DFT results

Within DFT-r2SCAN, MgInSb (#216) is found to have a calculated band gap of 0.23 eV. chalcopyrite LiAlTe2 was studied in G0W0 with spin-orbit coupling, where its calculated band gap equals 3.52 eV. Ho2RhCu2 (P4/mbm) was studied in DFT-r2SCAN (remark: 4f levels left out), where its calculated band gap equals 0.00 eV. KAgF4 (I4/mcm) was studied in G0W0 with spin-orbit coupling, where its calculated band gap equals 5.73 eV. RbBiSbF7 (#4) was studied in DFT-HSE06, where its calculated band gap equals 5.81 eV. Within DFT-HSE06, Sr2SnSe3 (#164) is found to have a calculated band gap of 1.93 eV. RbAuTe (Cmcm) was studied in r²SCAN+rVV10, where its calculated band gap equals 1.99 eV. Within DFT-PBEsol, KAgCl2 (Pmn21) is found to have a calculated band gap of 2.14 eV. Within DFT-HSE06, YAgSe2 (#156) is found to have a calculated band gap of 2.65 eV. Ga3Si2HSe3 (#164) was studied in G0W0 with spin-orbit coupling, where its calculated band gap equals 2.37 eV. HgZn2S3 (#44) was studied in GW (G0W0@r²SCAN), where its calculated band gap equals 2.22 eV. CdIBr (#186) was studied in DD-r²SCANH with spin-orbit coupling, where its calculated band gap equals 3.70 eV. PdCl2 (#12) was studied in r²SCAN+rVV10, where its calculated band gap equals 0.79 eV. Within an optimally tuned hybrid with spin-orbit coupling, Ba3SbI3 (#47) is found to have a calculated band gap of 2.09 eV. ThNF (R-3m) was studied in DFT-HSE06, where its calculated band gap equals 3.28 eV. In experiments on it, the band gap is 3.0 eV (approximate experimental value). Tl2SnF6 (#164) was studied in DFT-HSE06, where its calculated band gap equals 5.49 eV. Within DFT-HSE06, Sc2O2S (#194) is found to have a calculated band gap of 3.22 eV. Within DFT-r2SCAN, SrPd2Ge2 (#139) is found to have a calculated band gap of 0.00 eV. In the lab, SrPd2Ge2 (I4/mmm) shows a band gap of 0 eV (ThCr2Si2 type, a metal, no gap). Within DFT-r2SCAN, BaCo2GeAs (#107) is found to have a calculated band gap of 0.00 eV. Ag2Cr2O7 (#12) was studied in DFT-HSE06, where its calculated band gap equals 1.89 eV. VO2F (#33) was studied in DFT-r2SCAN, where its calculated band gap equals 2.36 eV. Mn2ZnAs2 (#12) was studied in DFT-HSE06, where its calculated band gap equals 1.08 eV. Within r²SCAN+rVV10, Ti2AuN (P63/mmc) is found to have a calculated band gap of 0.00 eV. Within r²SCAN+rVV10, RbInSb2Te4 (#166) is found to have a calculated band gap of 0.18 eV.